Calculated properties

Within r2SCAN, orthorhombic Ti3TaNb2W3Al3 (Imm2) is found to have an energy of mixing from TiNbWAl and TiTaWAl in the F-43m structure of -0.137 meV/atom.
Within SG4, orthorhombic Bi2S2BrI (Pmm2) is found to have a mean electronic relative permittivity of 8.903 and a long-wavelength refractive index (mean over directions) of 2.984.
Within r2SCAN, orthorhombic Mg4ZnS2Te3 (Imm2) is found to have an electron effective mass of 0.23 electron masses.
orthorhombic KCuSe (Cmcm) was studied in OFR2, where its formation energy equals -0.67 eV per atom.
Within MACE-MPA-0 (machine-learned potential), rhombohedral Au2SiSb (R3m) is found to have a volume of 21.1 Å³ per atom.
As4Se3 (R-3m) (at 1.5 GPa) was studied in r²SCAN+D3(BJ), where its lowest optical phonon at the zone centre (negative if imaginary) equals 31.04 cm⁻¹.
Within HSE03, monoclinic Cu2Au2Ag (C2/c) (-0.75% isotropic strain within the (001) plane) is found to have a density of states within about 0.2 eV of the Fermi level of 0.225 states/eV per atom, an energy relative to the unstrained cell of 0.970 meV/atom and a mean in-plane stress, positive in tension of -1.502 GPa.
orthorhombic Zr4CoCu (Cmmm) was studied in PBEsol, where its volume equals 18.1 Å³ per atom.
As measured, NiAl (Pm-3m) has a bulk modulus of 158 GPa. Within PBEsol, B2 NiAl (Pm-3m) is found to have a bulk modulus of 174 GPa.
Experiment gives HO (P41212) at ambient pressure a volume of 8.24 Å³/atom (diffraction). Within r²SCAN+D3(BJ), solid hydrogen peroxide (HO) (P41212) (under 6 GPa) is found to have a volume of 6.4 Å³ per atom.
orthorhombic Zr2WGe2Si4 (C222) was studied in PET-MAD-S 1.6 (machine-learned potential), where its shear modulus (Hill average) equals 107.7 GPa, its Young's modulus (Hill average) equals 255.7 GPa, its Poisson's ratio (Hill average) equals 0.187, its longitudinal speed of sound in a polycrystal equals 6.205 km/s, its transverse speed of sound in a polycrystal equals 3.851 km/s and its elastic Debye temperature equals 503.2 K.
tetragonal ZrNbSn (I4/mmm) (+3% isotropic strain within the (110) plane) was studied in r2SCAN, where its strain normal to the (110) plane equals -1.099 %.
Within HSE06, orthorhombic Zn3Cd2In2S8 (F222) (-3.6% isotropic strain within the (001) plane) is found to have a lowest optical phonon at the zone centre (negative if imaginary) of 38.88 cm⁻¹.
Within HSE06+BSE, hexagonal LuCuO2 (P63/mmc) ((10-10) in-plane biaxial strain of -1.5%, no out-of-plane cell relaxation) (remark: doubtful) is found to have a binding energy of the lowest direct exciton of 0.839 eV and a refractive index at 589 nm with excitons of 2.419.
monoclinic Rb4H4TeS3 (Cm) was studied in HSE06, where its computed smallest direct gap equals 2.326 eV.
triclinic CuAgCdGeS3Se (P1) was studied in PBEsol, where its formation energy equals -0.37 eV per atom.
La2Si3 (Imm2) was studied in HSE06, where its computed band gap equals 0.00 eV.
Within HSE06, tetragonal BaRuAs (P4/nmm) is found to have a density of states within about 0.2 eV of the Fermi level of 0.489 states/eV per atom, a shear modulus (Hill average) of 20.01 GPa, a Young's modulus (Hill average) of 50.06 GPa, an elastic constant C11 of 122.5 GPa, an elastic constant C12 of 24.93 GPa and an elastic constant C13 of 10.82 GPa.
When SiS2 (orthorhombic, Ibam) is measured, the density is 2.04 g/cm³. Within r2SCAN, tetragonal SiS2 (I4/mcm) is found to have a density of 2.802 g/cm³, a mean distance to the nearest neighbour of 2.318 Å, a lattice constant a of 5.751 Å, a lattice constant c of 6.609 Å and a mean distance from the Si site to its 8 nearest neighbours of 2.803 Å.
monoclinic Cd3ZnSe3Te (Pm) (-0.8% isotropic strain within the (010) plane) was studied in r2SCAN, where its energy relative to the unstrained cell equals 0.858 meV/atom and its mean in-plane stress, positive in tension equals -0.596 GPa.
Within HSE06+D3(BJ), TiHfS4 (P-6m2) is found to have a computed smallest direct gap of 1.460 eV.
ZnTa2O6 (Imm2) was studied in GAM, where its hole mass (harmonic mean over directions) equals 1.724 m_e.
Within SevenNet-l3i5 (machine-learned potential), Al2TaNbS8 (Immm) is found to have a lowest optical phonon at the zone centre (negative if imaginary) of -88.20 cm⁻¹.
Within PBEsol, tetragonal CsAgMgTe2 (I-4m2) (uniaxial [100] strain of +1.5%) is found to have a static dielectric constant of 10.8.